Simulation summary

formula; space group; system; method; enthalpy of formation [eV/atom]; observed
LaBa₂SF₅; P4/nmm; -; r²SCAN; -3.92; -
Ti₂Sr₄GeO₁₀; I4/mmm; -; HSE06; -2.94; -
MoLaB₄; Pbam; -; r²SCAN; -0.52; -
Mg₂TeSe; I4̄2d; -; r²SCAN+rVV10; -1.23; -
Ir₆Sr₂KSi₂As₄; I4/mmm; -; r²SCAN; -0.70; -
ZnPo; F-43m; -; r²SCAN+rVV10; -0.27; -
Sc₁₀GeN₉; P4mm; spin-paired calculation; r²SCAN; -1.86; -
Ta₂CoBa₃O₉; P3̄m1; -; r²SCAN; -3.05; -
Ca3BiBO3; P63/mmc; -; r²SCAN; -2.55; -
GeAsSe; Pnna; -; HSE06+D3; -0.18; -
ZnCd₂MgO₄; Imma; -; r²SCAN; -1.70; -
Mo₃O₈; C2/m; -; r²SCAN+U; -1.91; -
AgI; Fm-3m; -; HSE06+D3; -0.29; AgI (phase not stated): formation enthalpy -61.8 kJ/mol (298 K)
AlIrOs₃Si₃; R3̄m; -; r²SCAN; -0.46; -
Nb₂Ta₃Te; P2₁/c; -; r²SCAN; -0.10; -
Li2Cd29Sn2Te32; P-4m2; -; r²SCAN; -0.55; -
D019 YAl3; P63/mmc; -; LDA; -0.47; formation enthalpy -185.6 kJ/mol (Calvet calorimetry)
NiSe₂O₇; P1̄; -; r²SCAN+U+rVV10; -0.78; -
CeCa₂LiSeS₃; Amm2; -; r²SCAN; -2.21; -
In₂MgSe₄; I4̄; -; r²SCAN+rVV10; -0.91; -
RuTiTe; F4̄3m; -; r²SCAN; -0.69; -
HfSb₂; C2/m; -; r²SCAN; -0.33; -
AgSbO₃; C2/m; -; SCAN; -1.03; -
MnFeCo3Si; P3m1; -; r²SCAN; -0.37; -